crystal & symmetry & system & functional & remark & volume per atom [Å³/atom] & experimental value \\
\hline
TiV$_{3}$Pb$_{2}$Ge$_{2}$ & No. 156 & - & BEEF-vdW & doubtful & 19.0 & - \\
YLuAu$_{6}$ & No. 25 & +0.75% uniaxial strain along [001] & HSE & - & 19.6 & - \\
ordered ZnS$_{0.75}$Se$_{0.25}$ & No. 115 & - & N12 & - & 20.0 & - \\
rubidium azide & No. 166 & - & rMS-RPBEl & - & 26.8 & - \\
Hf$_{3}$Ti$_{2}$In$_{3}$ & No. 71 & - & PET-MAD-S 1.6 (machine-learned potential) & - & 20.4 & - \\
silicon tetrafluoride & No. 15 & - & rVV10 & - & 13.9 & SiF4 (I-43m): volume = 15.83 Å³/atom (diffraction) \\
SrSnOSe$_{2}$ & No. 19 & - & GGA-PBEsol & - & 25.9 & - \\
IrPtNi$_{4}$Al$_{6}$ & No. 107 & - & HSE & - & 12.6 & - \\
CaIrFeP$_{2}$ & No. 119 & - & GGA-PBEsol & - & 14.8 & - \\
zirconium dialuminide & No. 141 & - & r²SCAN & - & 17.9 & - \\
AgAu$_{4}$Sn & No. 216 & - & SevenNet-l3i5 (machine-learned potential) & - & 20.5 & - \\
Cu2HgSiSe2Te2 & C2 & - & r²SCAN & - & 25.4 & - \\